{"formula": "HfSSe", "sg": "P3m1, no. 156", "case": "(0001) plane strained biaxially by +1%", "xc": "PBE+D3(BJ)", "lattice constant a [Å]": 3.692, "lattice constant c [Å]": 5.901, "density [g/cm³]": 6.900, "mean distance to the nearest neighbour [Å]": 2.586, "shortest distance from Se to its first shell of neighbours [Å]": 2.676, "longest distance from Se to its first shell of neighbours [Å]": 2.676}
{"formula": "Ba₃Ti₂SnO₉", "sg": "P4/mmm, no. 123", "xc": "DFT (PBE)", "lattice constant a [Å]": 4.081, "lattice constant c [Å]": 12.20, "density [g/cm³]": 6.300, "mean distance to the nearest neighbour [Å]": 2.180, "shortest distance from Ba to its first shell of neighbours [Å]": 2.846, "longest distance from Ba to its first shell of neighbours [Å]": 2.945}
{"formula": "Si7C", "sg": "Amm2", "case": "-1.2% biaxial strain in the (001) plane", "xc": "r2SCAN meta-GGA", "lattice constant a [Å]": 3.600, "lattice constant b [Å]": 7.267, "lattice constant c [Å]": 10.49, "density [g/cm³]": 2.526, "mean distance to the nearest neighbour [Å]": 2.133, "shortest distance from Si to its first shell of neighbours [Å]": 1.986}
{"formula": "Pb2ZrGeN4", "sg": "Cm", "case": "-3% biaxial strain in the (100) plane", "xc": "DFT (PBEsol)", "lattice constant a [Å]": 9.770, "lattice constant b [Å]": 5.751, "lattice constant c [Å]": 5.246, "density [g/cm³]": 8.382, "mean distance to the nearest neighbour [Å]": 1.996, "shortest distance from N to its first shell of neighbours [Å]": 1.826}
{"formula": "Ru₇Rh", "sg": "Amm2, no. 38", "xc": "r2SCAN meta-GGA", "lattice constant a [Å]": 2.707, "lattice constant b [Å]": 8.549, "lattice constant c [Å]": 9.382, "density [g/cm³]": 12.40, "mean distance to the nearest neighbour [Å]": 2.634, "shortest distance from Rh to its first shell of neighbours [Å]": 2.660}
{"formula": "copper zinc silicon sulfide", "sg": "Pmn2₁, no. 31", "case": "(001) plane strained biaxially by -1.2%", "observed": "Cu2ZnSiS4 (Pmn21): a = 7.437, b = 6.4, c = 6.139 Å (296 K, diffraction, on the paper's own axes); unstrained Cu2ZnSiS4 (orthorhombic, Pmn21): density 3.94 g/cm³", "xc": "DFT (PBEsol)", "lattice constant a [Å]": 7.197, "lattice constant b [Å]": 6.296, "lattice constant c [Å]": 6.137, "density [g/cm³]": 4.166, "mean distance to the nearest neighbour [Å]": 2.190, "shortest distance from S to its first shell of neighbours [Å]": 2.137}
{"formula": "CuPt-ordered InP₀.₅As₀.₅", "xc": "DFT (PBEsol)", "lattice constant a [Å]": 4.229, "lattice constant c [Å]": 20.74, "density [g/cm³]": 5.202, "mean distance to the nearest neighbour [Å]": 2.570}
{"formula": "Ga₄Al₂Sb₂PN₃", "sg": "Pm, no. 6", "case": "uniaxial strain ε = +1.6% along [001]", "xc": "DFT (PBEsol)", "lattice constant a [Å]": 6.951, "lattice constant b [Å]": 3.327, "lattice constant c [Å]": 9.517, "density [g/cm³]": 4.908, "mean distance to the nearest neighbour [Å]": 2.086, "shortest distance from Sb to its first shell of neighbours [Å]": 2.553}